With r2SCAN meta-GGA, we obtain for AlGaNbTi (Pmmm) (biaxial ε∥ = -2%, (100) plane) (remark: without LO-TO splitting) a highest phonon wavenumber at q = 0 (without LO–TO splitting) of 347 cm⁻¹.
Calculations on rhombohedral barium metatitanate ([1-100] axis strained uniaxially by -0.8%) with HSE06+BSE yield an EB of the lowest-lying direct exciton of 0.410 eV, a lowest dipole-allowed exciton energy of 3.658 eV and a n(589 nm) with excitonic effects of 2.453. Experimentally, unstrained BaTiO3 (P4mm) has a refractive index of 2.365 (at 546 nm).
Calculations on CdMg₂Se₄Zn (Cm) (biaxial ε∥ = -1.6%, (001) plane) with DFT (PBEsol) yield a ΔE vs. the undeformed cell of 2.785 meV/atom and a mean in-plane stress (negative in compression) of -1.102 GPa.
Calculations on TiRh4 (I4/m) with mBEEF (remark: doubtful: it includes the strain energy of another functional's geometry) yield a formation energy per atom of -0.50 eV atom⁻¹.
With vdW-DF3-opt1, we obtain for coesite (silicon(IV) oxide) (biaxial ε∥ = -1%, (010) plane) a theoretical min. direct gap of 5.959 eV. As measured, unstrained SiO2 (P42/mnm) has an optical gap of 8.75 eV (single crystal, 290 K, optical absorption threshold).
Calculations on BaO₅Sr₄ (C2/m) with r2SCAN meta-GGA yield a total (electronic + ionic) dielectric constant of 21.4.
Calculations on Ag2TeI4 (I4/m) with HSE06 hybrid DFT yield a formation energy per atom of -0.33 eV atom⁻¹.
With M06-SX, we obtain for Hf4CN3 (Cmmm) a DOS within ~0.2 eV of EF of 0.198 states/eV per atom.